Task: estimate the DFT (PBEsol) result for ZnGeHf2O6 in R3, no. 146.
Answer: cell volume per atom 12.0 Å3/atom

Q: What does PW91 give for TiWAl6 in C2/m, no. 12 (remark: doubtful: it includes the strain energy of another functional's geometry)?
A: The formation energy is -0.29 eV/atom.

Q: What does HSEsol give for an ultrathin sheet of WSSe in P-3m1, no. 164 (4-layer stack)?
A: The calculated energy band gap is 1.32 eV.
Experimentally, WSSe (P3m1) has an optical gap of 1.89 eV (film, 1 layer, 4 K, reflectance contrast and photoluminescence).

Q: What does DFT (PBEsol) give for InGaAsSb (11-20) in P3m1, no. 156 (8.6 Å slab)?
A: The mean nearest-neighbor separation is 2.556 Å, the separation of the film's two opposite outermost atomic planes is 7.610 Å and the shortest interatomic distance is 2.441 Å.

Q: What does HSE03 give for WO3 in Pmmn, no. 59 (-1% biaxial strain in the (100) plane)?
A: The calculated largest energy gap near the Fermi level is 1.503 eV and the calculated gap between the highest occupied and lowest unoccupied levels is 1.503 eV.
In the lab, unstrained WO3 (monoclinic) shows a band gap of 2.6 eV (approximate value).

Q: What does r2SCAN+rVV10 give for the (010) surface of Al4P2AsSb in Cm (4.1 Å film)?
A: The calculated minimum direct energy gap is 2.344 eV.

Q: What does HSE06@PBE give for N replacing P (site 4 of 4) in ordered Ga0.75Al0.25P in P1, no. 1 (1 out of 16)?
A: The calculated largest energy gap near the Fermi level is 2.010 eV and the calculated gap between the highest occupied and lowest unoccupied levels is 2.010 eV.

Q: What does DFT (PBEsol) give for a slab cut parallel to the (001) plane of MnSe2 (≈9 Å thick, Se → Te substitution at the outermost Se sites)?
A: The average DOS within approximately ±0.2 eV of the Fermi level is 0.646 states/eV per atom, the spin polarization near EF is -27.93 % and the highest spin moment of any atom is 3.384 μ_B.

Q: What does SevenNet-0 (machine-learned potential) give for RuCoGaAl in P4mm, no. 99?
A: The Voigt–Reuss–Hill shear modulus is 59.19 GPa, the Young's modulus E in the Hill approximation is 161.5 GPa, the C11 is 258.1 GPa, the C12 is 165.7 GPa, the C13 is 170.6 GPa and the C33 is 251.2 GPa.

Task: estimate the PET-OMAD-S+D3(BJ) (machine-learned potential) result for ordered SiSe1.5S0.5 in Cm, no. 8.
Answer: bulk modulus B0 19 GPa

Q: What does DFT (PBE) give for ordered ZnSe0.8Te0.2 (100) in I-4m2, no. 119 (4.1 Å slab)?
A: The calculated energy band gap is 1.96 eV.

Q: What does DFT (PBE) give for SnO2 (0001) in P3221, no. 154 (8.5 Å slab)?
A: The E_vac − E_CBM is 5.73 eV.
In experiments on SnO2 (phase not stated), the electron affinity is 4.3 eV (conduction band minimum relative to vacuum).

Q: What does PBEsol+D3 give for 3C-SiC (110) (9.2 Å slab, dangling bonds saturated with H)?
A: The E_vac − E_CBM is 3.19 eV.

Task: estimate the DFT (PBEsol) result for PbSnSeTe in R3m, no. 160 (remark: doubtful: the gap is so narrow that the bands may be crossed or inverted).
Answer: calculated energy band gap 0.11 eV

Q: What does optB88-vdW give for HfSnS2Se2 in Pm, no. 6?
A: The calculated energy band gap is 0.00 eV.

Q: What does DFT (PBEsol) give for Ag3Br2I in I4/mmm, no. 139?
A: The cell volume per atom is 24.2 Å3/atom.